formula	symmetry	system	functional	remark	calculated energy gap [eV]	measured
Pd5TlAs	P4/mmm	-1% uniaxial strain along [100]	PBEsol	-	0.00	-
ordered In0.75Al0.25N	#156	-	HSE06	-	1.16	-
SnSi5C6	P3m1	-	optB88-vdW	-	0.99	-
BaPbZr2O6 (barium lead zirconium oxide)	#25	(001) plane strained biaxially by +1%	HSE06@PBE	-	4.79	-
Ni3In3Sb2 (nickel indium antimonide)	#25	using the Ag3In3Sb2 cell parameters	PBEsol	-	0.00	-
TiSi2O6	C2	-3% biaxial strain in the (001) plane, other dimensions held	PBE	-	4.32	-
B1 lead sulfide	-	1.5 GPa	GW (G₀W₀@PBE)	-	0.59	PbS (Fm-3m) at ambient pressure: band gap 0.41 eV (direct)
hexagonal yttrium orthoferrite	#194	(0001) plane strained biaxially by +1.5%	SCAN	not the ground state	0.21	YFeO3 (Pnma): band gap 2.6 eV (n-type)
ordered In0.5Al0.5N	#8	under uniaxial strain of -2.25% in the [010] direction	PBEsol	-	1.17	In0.5Al0.5N (alloy, wurtzite, P63mc): optical gap 2.56 eV (film, sputtered on sapphire, degenerate n-type 10^20-10^21 cm-3, Burstein-Moss shifted)
CoNi4Si10 (cobalt nickel silicide)	#87	2.5 GPa	SCAN	-	0.00	-
LiLaSnP2	Pmmm	on the lattice of LiLaPbP2	SCAN	-	0.00	-
ordered RuGe0.5Si0.5	#4	under uniaxial strain of -2.25% in the [010] direction	PBE	doubtful: the gap is so narrow that the bands may be crossed or inverted	0.05	unstrained RuGe0.5Si0.5 (alloy, P213): band gap 0.2 eV (electrical transport)
hafnium silicate	#119	-	LDA	-	3.97	HfSiO4 (amorphous): band gap 6.0 eV
SnS2	Fd-3m	-	PBE+D3(BJ)	-	1.09	SnS2 (CdI2 type, berndtite, P-3m1): band gap 2.2 eV
Pb2HfSnO6 (lead hafnium tin oxide)	#83	(001) plane strained biaxially by -2.25%	HSE06@PBE	-	3.25	-
Pb3SnTe4 (lead tin telluride)	#123	-	PBE0	-	1.29	-
InGaSeTe	#160	-	PBEsol	-	0.23	-
cadmium metastannate	#155	under uniaxial strain of +1.5% in the [1-100] direction	PBEsol	-	0.42	unstrained CdSnO3 (Pnma): band gap 3.0 eV (powder)
GeSb2Te4	R-3m	-1.5% uniaxial strain along [1-100]	LDA	-	0.00	-
HfZr3O8	Amm2	-	r2SCAN	-	4.68	-
Pb2BiNbO6 (lead bismuth niobium oxide)	#25	6 GPa	LDA	-	0.82	-
BaLi2Se2 (barium lithium selenide)	#139	-	LDA	-	1.43	-
LaYAl2O6	R32	-	PBE	-	4.57	-
intermetallic Ti2MoNbRu4	#47	(100) plane strained biaxially by -1.2%	WC	-	0.00	-
Na2AgScF6	Fm-3m	-	PBE	-	2.06	-
rock-salt cesium chloride	#225	-	GW (G₀W₀@PBE)	-	7.64	CsCl (CsCl type, Pm-3m): band gap 8.3 eV (mostly low-temperature values)
WZ gallium arsenide	-	(0001) plane strained biaxially by -1.5%	RPBE	-	0.19	unstrained GaAs (sphalerite, F-43m): band gap 1.43 eV (at Γ)
Hf2ZrSe3Te3	P3m1	-	LDA	-	0.00	-
GaLu3O6 (gallium lutetium oxide)	#146	using the GaSc3O6 cell parameters	r2SCAN	-	5.05	-
In2GaAl3P6 (indium gallium aluminum phosphide)	#8	using the In2GaAl3As6 cell parameters	r2SCAN	-	1.30	-
ordered AgIn0.5Al1.5	#42	-	optB88-vdW	-	0.00	-
Sb2SeTe2	#160	-	revPBE	-	0.19	Sb2SeTe2 (alloy, R-3m): band gap 0.38 eV (4.2 K, infrared transmission)